{"compound": "rock-salt NaBr", "space_group": "Fm-3m", "measured": "band gap = 7.1 eV", "method": "GGA-PBE", "computed least direct gap [eV]": 4.06}